Calculated properties

SOGGA11 run on tetragonal ZrRh₂Li intermetallic [P4/mmm, tetragonal] finished: atomic volume = 15 A^3/atom
r2SCAN run on tetragonal Sr₂CaSbBr₂Cl [P4/mmm, tetragonal] finished: direction-averaged optical dielectric constant = 4.224, isotropically averaged refractive index n(λ → ∞) = 2.055
r2SCAN run on orthorhombic VPd intermetallic [Pmma, orthorhombic] finished: atomic volume = 14 A^3/atom
LDA run on orthorhombic calcium cadmium oxide Ca₃CdO₄ [Pmmm, orthorhombic] finished: atomic volume = 13 A^3/atom
PBEsol run on orthorhombic KAuSeS [Pmc2₁, orthorhombic] finished: B0 = 25 GPa
BLYP run on trigonal BaLaCu₂Zn₂ intermetallic [P3̄m1, trigonal] finished: heat of formation = -0.3 eV per atom
r2SCAN run on wurtzite gallium mononitride, -2.4% uniaxial deformation along [11̄00] finished: atomic volume = 11 A^3/atom; vs experimental value: unstrained GaN (P63mc): volume 11.52 Å³/atom (diffraction)
r²SCAN+D3(BJ)-ATM run on rhombohedral sodium gold fluoride NaAuF₆ [R3̄, rhombohedral] finished: lowest optical-branch frequency at the BZ center (negative for an imaginary mode) = -46.94 1/cm, direction-averaged optical dielectric constant = 2.746, isotropically averaged refractive index n(λ → ∞) = 1.657, birefringence (ne − no) = 0.089
r2SCAN run on IrCuAl6 [P4/mmm] finished: density of states within about 0.2 eV of the Fermi energy = 0.347 states/eV per atom
PET-MAD-S 1.6 (machine-learned potential) run on trigonal aluminum lead oxide AlPbO₃ [P3̄1m, trigonal] finished: lowest optical-branch frequency at the BZ center (negative for an imaginary mode) = 67.53 1/cm, isotropic average of the lattice thermal conductivity tensor at room temperature = 7.656 W m⁻¹ K⁻¹, lattice thermal conductivity perpendicular to the c axis at room temperature = 9.185 W m⁻¹ K⁻¹, κL,c(300 K) = 4.597 W m⁻¹ K⁻¹, isotropic average of the lattice thermal conductivity tensor at room temperature in the absence of isotopic disorder = 7.665 W m⁻¹ K⁻¹
PBEsol run on orthorhombic TaVNi₆ intermetallic [Cmmm, orthorhombic] finished: heat of formation = -0.3 eV per atom
BEEF-vdW run on SrIr2In2 [I4/mmm] finished: heat of formation = -0.3 eV per atom
LDA run on CsN3 [R-3m] finished: lowest optical-branch frequency at the BZ center (negative for an imaginary mode) = 124.9 1/cm
HSE06 run on rhombohedral CuSiSbS [R3m, rhombohedral] finished: effective mass of electrons = 0.24 m₀
HSE06 run on tetragonal LaCuAl₆ intermetallic [P4/mmm, tetragonal] finished: calculated band gap = 0.0 eV
HSE06 run on hexagonal Sc₂PBi [P6₃/mmc, hexagonal], under an applied pressure of 1 GPa finished: density of states within about 0.2 eV of the Fermi energy = 0.273 states/eV per atom
PBEsol run on cubic Ba₂ZnSeO₆ [Fm3̄m, cubic], (001) plane strained biaxially by +2.4% finished: strain-induced change in total energy = 4.344 meV per atom, half-trace of the in-plane stress tensor (compression negative) = 2.175 GPa
PBEsol run on NbNi [P4/mmm] finished: atomic volume = 14 A^3/atom
PBEsol run on monoclinic lutetium orthoniobate (LuNbO₄) [C2/m, monoclinic] finished: atomic volume = 15 A^3/atom
HSEsol+SOC run on trigonal Ge₂SnS₂Te [P3m1, trigonal] finished: calculated band gap = 0.4 eV
r2SCAN run on MgHgS2 [R3m], at 4 GPa finished: cell length a = 4.030 Å, c = 19.53 Å, D_calc = 5.242 g/cc, average nearest-neighbour interatomic distance = 2.431 Å, shortest Hg nearest-neighbour distance = 2.510 Å, longest Hg bond length in the first coordination shell = 2.515 Å
r2SCAN run on YAuGa [P63mc], on the lattice of YAuSi finished: density of states within about 0.2 eV of the Fermi energy = 0.551 states/eV per atom
PBEsol run on tetragonal ordered Cs₀.₅Rb₀.₅LiSe [P4mm, tetragonal] finished: B0 = 21 GPa
SevenNet-l3i5 (machine-learned potential) run on Zn3Te2Se [Immm] finished: lowest optical-branch frequency at the BZ center (negative for an imaginary mode) = -81.19 1/cm